Comparing methods with experiment: lattice constant c

### NaSnAs (P63mc)
| source | value | notes |
|---|---|---|
| lab | 11.766 Å | single crystal, 300 K, single-crystal X-ray diffraction |
| r2SCAN+D3(BJ) | 11.43 Å | calculated |
| DFT (PBEsol) | 11.66 Å | calculated |
| r2SCAN meta-GGA | 11.63 Å | calculated |

### Ni2In3 (P-3m1)
| source | value | notes |
|---|---|---|
| lab | 5.295 Å | δ', D5_13 |
| lab | 5.3 Å | δ', D5_13 |
| DFT (PBE) | 5.369 Å | calculated |
| r2SCAN meta-GGA | 5.306 Å | calculated |
| DFT (PBEsol) | 5.278 Å | calculated |
| DFT-LDA | 5.235 Å | calculated |

### C14 TiMn2
| source | value | notes |
|---|---|---|
| lab | 7.933 Å | C14 |
| lab | 7.88 Å | MgZn2 type (C14) |
| lab | 7.917 Å | C14 |
| lab | 7.938 Å | diffraction |
| DFT-LDA | 7.656 Å | calculated |
| DFT (PBE) | 7.814 Å | calculated |
| rVV10 | 7.842 Å | calculated |
| RPBE | 7.899 Å | calculated |
| AM05 | 7.723 Å | calculated |
| PBE+D3 | 7.741 Å | calculated |
| DFT (PBEsol) | 7.72 Å | calculated |
| r2SCAN meta-GGA | 7.91 Å | calculated |

### ThFe3 (R-3m)
| source | value | notes |
|---|---|---|
| lab | 24.96 Å | PuNi3 type |
| lab | 25.18 Å | hexagonal |
| lab | 25.2 Å | diffraction |
| DFT (PBEsol) | 24.62 Å | calculated |

### UCoAl (P-62m)
| source | value | notes |
|---|---|---|
| lab | 3.966 Å | Fe2P type |
| lab | 3.965 Å | Fe2P type |
| DFT (PBEsol) | 3.984 Å | calculated |

### U2Co2Sn (P4/mbm)
| source | value | notes |
|---|---|---|
| lab | 3.606 Å | X-ray diffraction |
| DFT (PBEsol) | 3.343 Å | calculated |

### Sr3GdRhO6 (R-3c)
| source | value | notes |
|---|---|---|
| lab | 11.42 Å | K4CdCl6 type, powder, X-ray Rietveld refinement |
| PBE+U | 11.51 Å | calculated |

### barium monoferrite (BaFe2S4)
| source | value | notes |
|---|---|---|
| lab | 5.292 Å | β |
| DFT (PBE) | 5.214 Å | calculated |
| r2SCAN meta-GGA | 5.341 Å | calculated |
| HSE06 hybrid DFT | 5.543 Å | calculated |

### rhombohedral Po
| source | value | notes |
|---|---|---|
| lab | 4.927 Å | β (A10) |
| DFT (PBEsol) | 5.445 Å | calculated |

### CaAl2Si2-type BaCd2As2
| source | value | notes |
|---|---|---|
| lab | 7.674 Å | - |
| lab | 7.693 Å | powder, Guinier X-ray diffraction |
| DFT (PBEsol) | 7.608 Å | calculated |
| r2SCAN meta-GGA | 7.738 Å | calculated |
| DFT (PBE) | 7.755 Å | calculated |

### stannite-type Cu2MnSnS4
| source | value | notes |
|---|---|---|
| lab | 10.844 Å | tetragonal |
| lab | 10.807 Å | polycrystal |
| lab | 10.818 Å | tetragonal |
| lab | 10.72 Å | stannite, 300 K |
| r2SCAN meta-GGA | 10.8 Å | calculated |
| DFT (PBE) | 10.89 Å | calculated |
| DFT (PBEsol) | 10.69 Å | calculated |

### CeCuAl (P-62m)
| source | value | notes |
|---|---|---|
| lab | 4.198 Å | - |
| DFT (PBEsol) | 4.218 Å | calculated |

### BaPt2S3 (P41212)
| source | value | notes |
|---|---|---|
| lab | 12.349 Å | diffraction |
| DFT (PBE) | 12.43 Å | calculated |

### Sm3FeGaS7 (P63)
| source | value | notes |
|---|---|---|
| lab | 6.058 Å | powder XRD |
| DFT (PBE) | 6.183 Å | calculated |

### Ba2As (I4/mmm)
| source | value | notes |
|---|---|---|
| lab | 17.36 Å | diffraction |
| DFT (PBEsol) | 17.8 Å | calculated |
| r2SCAN meta-GGA | 17.99 Å | calculated |

### H8TiN2F6 (P-3m1)
| source | value | notes |
|---|---|---|
| lab | 4.702 Å | diffraction |
| HSE06+D3 | 4.656 Å | calculated |